Calculated properties

We ran PBEsol+DMFT at 600 K on Lu2Mn13O16 [C2/m] (double counting: following, kelvin: 600) and found that its magnetic ions' share of the states at the poorer edge of the gap by DMFT, taken as 0 if there is no gap or a wide band sets it is 0.0 % and its mean lasting moment of the Mn atoms by DMFT is 4.8 μB.
When chalcopyrite AgAlSe2 [I-42d] is calculated with HSE06, the net moment is 0.00 μB/atom.
We ran HSE06 on Tm2Pb2Te3S2 [R-3m, rhombohedral] (remark: 4f levels left out) and found that its calculated least direct gap is 1.71 eV.
We ran r2SCAN on CoRa4O5 [P4/nmm, tetragonal] and found that its calculated least direct gap is 0.96 eV.
We ran r2SCAN on ordered K1.25Na0.75S [I-42m, tetragonal] and found that its calculated band gap is 2.82 eV.
We ran PBE on NiSi (nickel monosilicide) [P6_3/mmc, hexagonal] and found that its density is 5.60 g/cm³, its energy above competing phases is 95 meV/atom, its cohesive energy is 5.07 eV/atom and its states at Fermi level is 0.43 per eV per atom. As measured, NiSi (B31 (MnP type), Pnma) has a density of 5.86 g/cm³.
When Dy2GeI2 [P-3m1, trigonal] is calculated with HSE06 (remark: 4f levels left out), the calculated band gap is 0.44 eV.
We ran HSE06 on AlMg2LiTe4 [Pc, monoclinic] and found that its calculated band gap is 3.07 eV.
When ReMn2YO6 [P2_1, monoclinic] is calculated with r2SCAN, the largest atomic moment is 4.01 μB, the magnetisation is 0.00 T and the lead of parallel spins over the best other order is -10 meV per magnetic atom.
When Mn2O3 (manganic oxide) [Pca2_1, orthorhombic] is calculated with r2SCAN+U, the density is 5.27 g/cm³. Experimentally, Mn2O3 (Ia-3) has a density of 4.82 g/cm³ (specific gravity).
We ran PBEsol on MoNBr2 [Ama2, orthorhombic] and found that its width W of the frontier d bands is 5.14 eV, its strongest hopping in the frontier d bands is 0.642 eV and its spread of the frontier d orbitals' levels is 4.01 eV.
When VRuOs [Ama2] is calculated with r2SCAN, the net moment is 0.29 μB/atom.
When Ta3Ti2Si3 [P6_3/mcm, hexagonal] (compare: mixture) is calculated with PBE, the volume in PBE is 15.56 Å³ per atom, the formation energy in PBE is -0.643 eV per atom and the largest moment on an atom in PBE is 0.00 μB.
When Cs2Mg2FeTe4 [Ibam] is calculated with PBE, the calculated least direct gap is 0.25 eV.
We ran DD-r2SCANH with spin-orbit coupling on ThSrF6 [P-6, hexagonal] and found that its calculated band gap is 12.58 eV.
We ran PBE+U on BiCrO3 [I-42d] and found that its volume is 13.0 Å³/atom. Experimentally, BiCrO3 (C2/c) has a volume of 11.78 Å³/atom (7 K, diffraction).
When Cu3RuSr2As4 [C222, orthorhombic] is calculated with r2SCAN, the energy of formation is -0.59 eV/atom.
When Gd2ReRu3 [P63/mmc] is calculated with r2SCAN, the density is 12.34 g/cm³, the energy above competing phases is -9 meV/atom, the cohesive energy is 5.98 eV/atom and the states at Fermi level is 0.79 per eV per atom.
When TlS (thallium monosulfide) [Pa-3, cubic] is calculated with r2SCAN, the volume is 32.9 Å³/atom. Measurements on TlS (I4/mcm) find a volume of 25.76 Å³/atom (diffraction).
We ran r2SCAN on Ga4Np [Imma, orthorhombic] and found that its density is 9.05 g/cm³ and its cohesive energy is 3.52 eV/atom.
When In2AuAgTe4 [P2_1, monoclinic] is calculated with r2SCAN+rVV10, the calculated band gap is 0.32 eV.
We ran r2SCAN+D3 on Hg3Te2I2 [I2_13, cubic] and found that its energy of formation is -0.29 eV/atom.
We ran r2SCAN on Mg2KPS [I4mm, tetragonal] and found that its density is 1.98 g/cm³.
We ran an independent-particle absorption spectrum (r2SCAN+rVV10, shifted to HSE06's gap) on ordered ZrBr1.5Cl0.5 [Pm, monoclinic] (gap: HSE06, wavelength: 589, thickness: 500) and found that its calculated height of the onset of absorption above the band gap is 0.52 eV, its refractive index at 589 nm is 3.74 and its birefringence at 589 nm is 2.191.